Simulation summary

CsRbBi₂ (P2₁/c, #14) | hybrid DFT (HSE06) | calculated minimum direct band gap: 0.71 eV | calculated SOC-corrected band gap: 0.46 eV
MgTeO₄ (Cmmm, #65) | hybrid DFT (HSE06) | calculated minimum direct band gap: 2.94 eV | calculated SOC-corrected band gap: 2.95 eV | ρ_calc: 5.37 g/cc | decomposition energy (negative if stable): 20 meV/atom
SrGa₂Te₄ (Fddd, #70) | r²SCANh | calculated minimum direct band gap: 1.69 eV | calculated SOC-corrected band gap: 1.48 eV | ρ_calc: 5.18 g/cc | decomposition energy (negative if stable): -23 meV/atom [lab value: SrGa2Te4 (I4/mcm): band gap 0.93 eV (powder, 295 K, diffuse reflectance)]
MgCd₂ZnSb₄ (P2₁, #4) | hybrid DFT (HSE06) | calculated minimum direct band gap: 1.01 eV | ρ_calc: 5.95 g/cc
Li₃Zr₃TiNi₄In₃Pb (R3m, #160) | hybrid DFT (HSE06) | calculated minimum direct band gap: 0.67 eV | ρ_calc: 7.75 g/cc | decomposition energy (negative if stable): 42 meV/atom
MgZnSi2As4 (I-4) | hybrid DFT (HSE06) | calculated minimum direct band gap: 1.81 eV
Sr₂La₃Nb₃O₁₄ (C2, #5) | hybrid DFT (HSE06) | calculated minimum direct band gap: 4.66 eV
InS (P6₃mc, #186) | hybrid DFT (HSE06) | calculated minimum direct band gap: 1.57 eV | calculated SOC-corrected band gap: 1.57 eV [lab value: InS (β, orthorhombic): smallest direct gap 2.58 eV; InS (β, orthorhombic, Pnnm): band gap 2.07 eV (indirect)]
Fe₂Te₃Se (Pm, #6) | r²SCAN+rVV10 | calculated minimum direct band gap: 0.92 eV
Rb₄NaLu₃Ta₂O₁₂ (C2, #5) | r²SCANh | calculated minimum direct band gap: 4.96 eV | ρ_calc: 6.54 g/cc | decomposition energy (negative if stable): 38 meV/atom
antiperovskite Ca₃BiN | hybrid DFT (HSE06) | calculated minimum direct band gap: 1.05 eV
Li3Zr4Ni4In3Pb (R3m) | hybrid DFT (HSE06) | calculated minimum direct band gap: 1.05 eV | ρ_calc: 7.89 g/cc | decomposition energy (negative if stable): 16 meV/atom
V4O9 (C2/c) | r²SCAN+U | calculated minimum direct band gap: 0.85 eV
GeF₂ (P2₁2₁2₁, #19) | hybrid DFT (HSE06) | calculated minimum direct band gap: 5.56 eV
SnO₂ (Fd3̄m, #227) | hybrid DFT (HSE06) | calculated minimum direct band gap: 3.57 eV | calculated SOC-corrected band gap: 3.58 eV [lab value: SnO2 (P42/mnm): band gap 3.5 eV (approximate), band gap 3.64 eV]
AlNb₂O₆ (P4₂/mnm, #136) | hybrid DFT (HSE06) | calculated minimum direct band gap: 1.64 eV | calculated SOC-corrected band gap: 1.59 eV
In4Se3 (Pnnm) | hybrid DFT (HSE06) | calculated minimum direct band gap: 0.62 eV [lab value: band gap 0.65 eV]
spinel ZnGa₂O₄ (Fd3̄m, #227) | hybrid DFT (HSE06) | calculated minimum direct band gap: 4.61 eV | calculated SOC-corrected band gap: 4.40 eV
WMo₃S₈ (P6₃/mmc, #194) | HSE06+D3 | calculated minimum direct band gap: 1.95 eV | ρ_calc: 6.04 g/cc | decomposition energy (negative if stable): 0 meV/atom
GeS (P2₁/m, #11) | hybrid DFT (HSE06) | calculated minimum direct band gap: 0.83 eV | calculated SOC-corrected band gap: 0.63 eV [lab value: GeS (Pnma): smallest direct gap 1.6 eV (single crystal, room-temperature absorption); GeS (orthorhombic): band gap 1.6 eV (indirect)]
ZnBeTe₂ (P4̄m2, #115) | hybrid DFT (HSE06) | calculated minimum direct band gap: 2.81 eV
MgScGaS4 (Pnma), no spin | DFT (r2SCAN) | calculated minimum direct band gap: 2.18 eV
Tb₂CoGeO₆ (R3̄, #148) | hybrid DFT (HSE06) (remark: 4f levels left out) | calculated minimum direct band gap: 4.40 eV | calculated SOC-corrected band gap: 4.17 eV
Y₂SnS₄ (R3̄m, #166) | hybrid DFT (HSE06) | calculated minimum direct band gap: 2.01 eV | calculated SOC-corrected band gap: 1.96 eV
Be₃P₂ (Pmma, #51) | hybrid DFT (HSE06) | calculated minimum direct band gap: 1.19 eV
VBO₄ (P2/c, #13) | hybrid DFT (HSE06) | calculated minimum direct band gap: 4.59 eV
Be₄PoTe₃ (P4̄3m, #215) | hybrid DFT (HSE06) | calculated minimum direct band gap: 2.22 eV
LiCa₃Al₆O₁₂ (R3m, #160) | DFT (r2SCAN) | calculated minimum direct band gap: 2.01 eV
InGa₂N₃ (Cc, #9) | hybrid DFT (HSE06) | calculated minimum direct band gap: 1.90 eV
K₂AgAlAs₂ (Cmce, #64) | hybrid DFT (HSE06) | calculated minimum direct band gap: 1.32 eV | ρ_calc: 3.95 g/cc | decomposition energy (negative if stable): 15 meV/atom
Hg₂SiSe₄ (I4₁/a, #88) | hybrid DFT (HSE06) | calculated minimum direct band gap: 2.61 eV
PbGe₄Si₃ (I4̄2m, #121) | hybrid DFT (HSE06) | calculated minimum direct band gap: 1.01 eV